Calculated properties

## tetragonal TaPt (space group P4/mmm)
DFT-PBEsol results
DOS within ~0.2 eV of EF: 0.556 states/eV per atom
average Fermi velocity: 6.295 10⁵ m/s
isotropic shear modulus μ (Hill approximation): 130.4 GPa
modulus of elasticity (Hill average): 337.6 GPa
elastic stiffness constant C11: 504.1 GPa
elastic stiffness constant C12: 109.5 GPa

## orthorhombic TaPd2 (space group Immm), biaxially strained by +2.4% in the (001) plane
PET-OMat-S (machine-learned potential) results
volume: 16 Å^3/atom
experiment: unstrained TaPd2 (Immm): volume 15.36 Å³/atom (diffraction)

## cubic MgAg5 (space group F-43m)
HISS results
calculated Eg: 0.0 eV

## orthorhombic MnFeB2 (space group Amm2)
DFT (LDA) results
E_form: -0.5 eV atom⁻¹

## SrMgSe2 (space group R3m)
MS2 results
CBM effective mass: 0.86 m_e

## tetragonal GdIr2Ga2 (space group I4/mmm), uniaxial [001] strain of +2%
DFT-PBEsol results
remark: without LO-TO splitting
maximum zone-center phonon frequency (no LO-TO splitting): 260 cm⁻¹

## Al2SSe2 (space group I41md)
r²SCAN+D4 results
CBM effective mass: 0.41 m_e

## cubic VRuFe4 (space group F-43m), at the lattice parameters of TaRuFe4
DFT-PBEsol results
remark: doubtful
calculated Eg: 0.0 eV